cubic O3SrTi (space group Pm-3m) by PBE => calculated band gap 1.84 eV [experiment: band gap 3.27 eV (perovskite)]
PtSSe, two-dimensional structure, two layers, parallel, Se over Se by HSE06 => calculated band gap 0.92 eV
anatase O2Ti by PBE => calculated band gap 2.10 eV [experiment: band gap 3.2 eV (anatase, bulk)]
trigonal silver gallium telluride (AgGaTe2) (space group P3m1) by HSE06 => calculated band gap 0.00 eV [experiment: AgGaTe2 (chalcopyrite, I-42d): band gap 1.35 eV]
tetragonal lead zirconium titanium oxide (Pb2ZrTiO6) (space group P4mm), 1 + 1 superlattice by PBE => calculated band gap 1.80 eV
α2-GaTi3 by LDA => calculated band gap 0.00 eV
monoclinic Ag-In-Sn compound Ag2InSn (space group P2/c), 2 + 2 superlattice by PBE => calculated band gap 0.00 eV
orthorhombic scandium gallium nitride (Sc2GaN3) (space group Immm) by MS2 => calculated band gap 1.23 eV
SSeW, two-dimensional structure, two layers, turned 180°, Se over S by PBE+D3(BJ) => calculated band gap 1.09 eV
orthorhombic rubidium oxide (RbO) (space group Immm) by PBE+D3(BJ) => calculated band gap 1.91 eV
orthorhombic lithium barium silicide (Li2BaSi) (space group Pmmn) by r2SCAN => calculated band gap 0.00 eV
SnS2, sheet, two layers, turned 180°, S over S by HSE06+D3(BJ) => calculated band gap 2.31 eV